Calculated properties

crystal	space group	case	functional	remark	result	experiment
NiCo2Ag	Pmm2	-	vdW-DF-C09	-	magnetic moment 0.96 μ_B/atom	-
Ga2Al2N3As	P3m1	-	PBE	-	density of states N(E) averaged over approximately EF ± 0.2 eV 0.151 states/eV per atom	-
Bi2Sb2P3I3	Cm	+0.5% biaxial strain in the (001) plane	PBE+D3(BJ)	-	atomic volume 30.5 Å³ per atom	-
In3Au2Pd	Cmmm	-	PET-OMAD-S (machine-learned potential)	doubtful: it relaxed to a cell whose proportions differ from the given one's by over 8%	lowest optical phonon frequency at Γ (imaginary shown as negative) 33.43 cm^-1	-
VWN2	Imm2	+2.4% uniaxial strain along [001]	MACE-MPA-0 (machine-learned potential)	-	atomic volume 9.5 Å³ per atom	-
CaCu5-type Co5Gd	-	-4.5% uniaxial strain along [0001], other dimensions held	LAK	-	density of states N(E) averaged over approximately EF ± 0.2 eV 1.137 states/eV per atom; spin polarization P close to the Fermi level -71.13 %; highest spin magnetic moment among all atomic sites 6.518 Bohr magnetons	-
ordered Sn0.125Si0.375Ge0.5	Amm2	-1.2% biaxial strain in the (010) plane	MACE-MPA-0 (machine-learned potential)	-	atomic volume 23.0 Å³ per atom	-
ordered Ga0.5Al0.5Sb	Cm	+2% biaxial strain in the (001) plane	AM05	-	density of states N(E) averaged over approximately EF ± 0.2 eV 0.394 states/eV per atom; E_strained − E_unstrained 1.826 meV/atom; mean in-plane normal stress in the tension-positive convention 2.062 GPa	-
ReZrS4	P-6m2	-	PBE+D3(BJ)	-	atomic volume 19.3 Å³ per atom	-
WHfO5	Pm	-	r2SCAN	-	calculated lowest direct band-gap energy E_dir 1.008 eV	-
ordered ZrSe1.5S0.5	-	2D sheet, +1.5% biaxial strain in its plane	LDA	-	directionally averaged hole effective mass (harmonic mean) 0.172 mₑ; E_strained − E_unstrained 4.877 meV/atom; mean in-plane stress (σxx + σyy)/2 (negative in compression) 1.287 N/m	-
TiTaC2	Pmmn	+2.4% uniaxial strain along [100], other dimensions held	MACE-MPA-0 (machine-learned potential)	-	lowest optical phonon frequency at Γ (imaginary shown as negative) 109.7 cm^-1	-
V2Nb3Ta2C7	R3m	-	PBEsol	-	ΔHf -0.59 eV/atom	-
VWO4	Immm	-	rSCAN	-	magnetic moment 0.01 μ_B/atom	-
Cr2MnO4	I41md	-	PET-OMat-S (machine-learned potential)	doubtful	G_VRH 67.61 GPa; E_VRH 178.2 GPa; Poisson's ratio (Voigt–Reuss–Hill average) 0.318; polycrystalline longitudinal sound velocity 7.378 km s⁻¹; polycrystalline transverse sound velocity 3.815 km s⁻¹; Debye characteristic temperature from elastic data 565.2 K	-
LiAg6Cd	P4/mmm	-	PET-OMat-S (machine-learned potential)	without LO-TO splitting	highest-frequency Γ mode without LO–TO splitting 294 cm^-1	-
Hf2S	P63/mmc	-	WC	-	calculated bandgap energy 0.00 eV	-
Al2ScN3	P63mc	-	PBEsol	-	directionally averaged hole effective mass (harmonic mean) 2.033 mₑ	-
ZrSi2O6	C222	at 2 GPa	HSE06	-	calculated bandgap energy 6.76 eV	-
monoclinic BiBaO3	C2/m	-	r2SCAN	-	atomic volume 16.6 Å³ per atom	volume 16.51 Å³/atom (diffraction)
HfTiCN	R3m	-	PBEsol	-	density of states N(E) averaged over approximately EF ± 0.2 eV 0.304 states/eV per atom; average electron speed at the Fermi level 6.516 10⁵ m/s	-
fcc Al	-	-	r2SCAN	-	atomic volume 15.9 Å³ per atom	volume 16.41 Å³/atom (diffraction)
YLuSi2O7	C2	+1.6% biaxial strain in the (001) plane, other dimensions held	HSE06@PBE	-	calculated lowest direct band-gap energy E_dir 6.328 eV	-
ordered Sn0.25Si0.75	P-4m2	on the lattice of GeSi3	LDA	-	single-crystal elastic constant C44 38.72 GPa	-